{"compound": "cubic Zn3V2O8", "space_group": "P4332, #212", "method": "r2SCAN+U", "heat of formation [eV atom⁻¹]": -2.07}
{"compound": "triclinic CsLiAl4Sb2Te4 (0 0 1)", "space_group": "P1, #1", "method": "HSE06, as a correction to r2SCAN+rVV10", "E_vac − E_VBM (HSE06) [eV]": 2.03, "EA (HSE06, most stable surface) [eV]": 0.17}
{"compound": "ceria (CeO2)", "space_group": "Fm-3m, #225", "method": "DFT (r2SCAN)", "volume [Å^3/atom]": 13.4, "measured": "volume = 13.18 Å³/atom (298 K, diffraction)"}
{"compound": "triclinic Ni8Zn3GeSi12", "space_group": "P1, #1", "method": "DFT (r2SCAN)", "magnetic moment [μ_B/atom]": 0.00}
{"compound": "tetragonal Mn7Ge2Si", "space_group": "I4/mmm, #139", "method": "DFT (r2SCAN)", "incompressibility [GPa]": 114}
{"compound": "trigonal PaCo2", "space_group": "P-3m1, #164", "method": "r2SCAN+rVV10", "volume [Å^3/atom]": 16.4}
{"compound": "orthorhombic Ag3As2O7 (0 0 1)", "space_group": "Pnma, #62", "system": "slab: large", "method": "RPBE", "remark": "relaxed again to an a axis 21% longer than its try's", "DFT-RPBE OH adsorption energy [eV]": 1.69}
{"compound": "orthorhombic MoB2O6", "space_group": "Pmn21, #31", "method": "r2SCAN+U+rVV10", "volume [Å^3/atom]": 11.4}
{"compound": "tetragonal CaNi2Ga2 (1 0 4)", "space_group": "I4/mmm, #139", "method": "DFT (r2SCAN)", "surface energy per unit area [J/m²]": 1.15}
{"compound": "tetragonal RbBa2HfTaO7", "space_group": "P4/mmm, #123", "method": "DFT (r2SCAN)", "volume [Å^3/atom]": 15.7}
{"compound": "orthorhombic Pd2Cu3Hg2 (0 1 0)", "space_group": "Cmmm, #65", "method": "DFT (r2SCAN)", "work function [eV]": 4.25}
{"compound": "Sc2Zr5GeSe14", "space_group": "P-1", "method": "DFT (r2SCAN)", "theoretical band gap [eV]": 1.01}
{"compound": "monoclinic Rh3Bi4", "space_group": "C2/m, #12", "method": "DFT (r2SCAN)", "volume [Å^3/atom]": 23.2}
{"compound": "Be2Au4O5(OH)3F3", "space_group": "P21/m", "method": "PBE0", "heat of formation [eV atom⁻¹]": -1.08}
{"compound": "monoclinic Y23AgAl8O48", "space_group": "Pm, #6", "method": "hybrid DFT (HSE06)", "theoretical band gap [eV]": 1.72}
{"compound": "cubic Cs3BiTe3", "space_group": "P213, #198", "method": "hybrid DFT (HSE06)", "theoretical min. direct gap [eV]": 2.22, "theoretical band gap with SOC [eV]": 1.82}